Calculated properties

With r2SCAN+D3(BJ), we obtain for WMo₂ReS₈ (tungsten molybdenum rhenium sulfide) [Pmm2] (under uniaxial strain of +3% in the [100] direction) a density of states within about 0.4 eV of the Fermi level of 0.253 states/eV per atom, an energy relative to the unstrained cell of 6.386 meV/atom and a uniaxial stress, positive in tension of 3.772 GPa. Calculations on TiV₃O₈ (titanium vanadium oxide) [C2/m] with PBEsol yield a lowest optical phonon at the zone centre (negative if imaginary) of -244.1 cm⁻¹. With PBE, we obtain for rutile CrO2 [P42/mnm] a density of states within about 0.2 eV of the Fermi level of 0.241 states/eV per atom and a spin polarisation near the Fermi level of 100 %. Calculations on GaAl₅N₆ (gallium aluminum nitride) [R32] with MACE-MPA-0+D3(BJ) (machine-learned potential) yield a formation energy of -1.26 eV per atom. With B3PW91, we obtain for Ga₄P₃Sb [Amm2] a computed smallest direct gap of 1.144 eV. Calculations on InGaSe2 [R3m] (+2% biaxial strain in the (0001) plane, other dimensions held) with HSE06@PBE yield a computed band gap of 0.36 eV. Calculations on a freestanding sheet of SnSSe with r2SCAN (remark: doubtful) yield an electron affinity of 5.02 eV. With HSE06@PBE, we obtain for zinc metasilicate (ZnSiO₃) [R32] (under uniaxial strain of +4.5% in the [112̄0] direction) a computed band gap of 4.96 eV. Calculations on Mo₅B₂Si [I4/mcm] (+1.2% (001) biaxial strain) with PBEsol yield a volume of 12.5 Å³ per atom. Experimentally, unstrained Mo5B2Si (I4/mcm) has a volume of 12.46 Å³/atom (diffraction). Calculations on Ru3Mo2NiCu2 [C222] (on the lattice of Ru3Co2NiCu2) with PBEsol yield a mean distance to the nearest neighbour of 2.524 Å and a mean distance from the Mo site to its 12 nearest neighbours of 2.552 Å. With rev-vdW-DF2, we obtain for ZrWO₅ (zirconium tungsten oxide) [Pm] a mean electron effective mass of 0.64 electron masses. Calculations on a freestanding sheet of tantalum disulfide (TaS₂) with PBE yield a lattice constant a of 3.379 Å, a mean distance to the nearest neighbour of 2.482 Å, a height between the outermost atoms of 3.069 Å, a shortest distance from Ta to its first shell of neighbours of 2.482 Å and a longest distance from Ta to its first shell of neighbours of 2.482 Å.